compound; space group; case; functional; remark; result; measured
Li3AsO4; I-42m; -; HSE; -; calculated band gap E_g 6.51 eV; -
ordered Sn0.25Ge0.75; #122; -; r²SCAN; -; volume 25.7 A^3/atom; -
PtLiAgSb; #216; -; r²SCAN; -; "average DOS within approximately ±0.2 eV of the Fermi level 0.279 states/eV per atom; Fermi velocity averaged over the Fermi surface 8.780 10⁵ m/s"; -
MoIr3; P63/mmc; -0.75% biaxial strain in the (0001) plane; PET-OMat-S (machine-learned potential); -; volume 14.4 A^3/atom; unstrained MoIr3 (P63/mmc): volume = 14.29 Å³/atom (diffraction)
KSmSe2; R-3m; at 1.5 GPa; WC; -; "average DOS within approximately ±0.2 eV of the Fermi level 1.996 states/eV per atom; Fermi velocity averaged over the Fermi surface 0.572 10⁵ m/s; spin polarisation of the electronic states near the Fermi level 99.97 %; largest single-site spin moment (m_max) 5.312 μ_B"; -
CsScSeTe; #160; -; PET-MAD-S 1.6 (machine-learned potential); -; bulk modulus B 35 GPa; -
HfTi2N2; #71; under 10 GPa; HISS; -; volume 11.6 A^3/atom; -
CaWO4; I41/a; +3% uniaxial strain along [001], other dimensions held; DD-RSH-CAM; -; calculated minimum vertical band gap 7.575 eV; -
ZnInAsSe; #160; -; PET-OMat-S (machine-learned potential); -; min. optical phonon freq. at Γ (imag. as negative) 44.47 cm-1; -
GeSi7; Cm; -0.8% biaxial strain in the (001) plane; LC-ωPBE; -; "calculated minimum vertical band gap 5.806 eV; strain energy E_s 1.837 meV atom⁻¹; ⟨σ_∥⟩ (tension positive) -1.873 GPa"; -
copper germanium telluride (Cu2GeTe3); #44; uniaxial strain ∥ [001]: -1.5%; r2SCAN+SOC; -; "average DOS within approximately ±0.2 eV of the Fermi level 0.148 states/eV per atom; strain energy E_s 0.711 meV atom⁻¹; σ (uniaxial, tension positive) -0.589 GPa"; -
lithium gallium diselenide (LiGaSe2); #115; -; GGA-PBEsol; -; "elastic constant C33 55.24 GPa; elastic constant C44 15.85 GPa; Poisson's ratio ν_H in the Hill approximation 0.321; polycrystalline longitudinal sound velocity 3.866 km/s; polycrystalline transverse sound velocity 1.986 km/s; θ_D from the mean sound velocity 233.9 K"; -
YLiSTe; #166; -; GGA-PBEsol; -; θ_D from the mean sound velocity 245.3 K; -
SiSb2Te4; #166; -; rev-vdW-DF2; -; "elastic constant C44 33.57 GPa; Poisson's ratio ν_H in the Hill approximation 0.212"; -
LaOsSi3; #107; -; r²SCAN; without LO-TO splitting; ω_max(Γ) 390 cm-1; -
Cr8Al3C; P422; -; PBEsol+DMFT; -; "largest long-lived d-shell local moment in the paramagnetic state 0.327 μ_B; maximum equal-time d-shell moment 2.035 μ_B; quasiparticle mass enhancement 1/Z 1.381"; -
ordered Ba0.5Sr0.5Sc2S2Se2; #21; -; AM05; doubtful: it includes the strain energy of another functional's geometry; ΔH_mix relative to BaSc2S2Se2 (Cccm) and SrSc2S2Se2 (Cccm) 1.199 meV atom⁻¹; -
epsilon-Cu3Sn; #59; (010) biaxial strain, ε = -3.6%; HISS; -; volume 14.0 A^3/atom; unstrained Cu3Sn (Pmmn): volume = 14.05 Å³/atom (diffraction)
AgMn2GaTe4; #121; fixed AgMn2InTe4 cell; HSE; -; "calculated minimum vertical band gap 2.042 eV; largest single-site spin moment (m_max) 4.648 μ_B"; -
ordered Rb0.8K0.2H; #166; (0001) biaxial strain, ε = -1%; r²SCAN; -; static k value 7.3; -
MoNi6Zn; #123; fixed MoPd6Zn cell; r²SCAN; -; "mean distance to the closest neighbouring atom 2.648 Å; average Ni-site bond length (12 nearest neighbors) 2.751 Å"; -
MoZn3Ga3; #166; -; GGA-PBEsol; -; "elastic constant C33 207.7 GPa; elastic constant C44 57.28 GPa; Poisson's ratio ν_H in the Hill approximation 0.258; polycrystalline longitudinal sound velocity 5.229 km/s; polycrystalline transverse sound velocity 2.984 km/s; θ_D from the mean sound velocity 393.9 K"; -
Sc2PBi; #194; (11-20) biaxial strain, ε = +1%; GGA-PBEsol; -; min. optical phonon freq. at Γ (imag. as negative) 47.60 cm-1; -
ordered LiBeP0.5As0.5; #99; -; GGA-PBEsol; doubtful; c-axis lattice thermal conductivity at room temperature 4.485 W m-1 K-1; -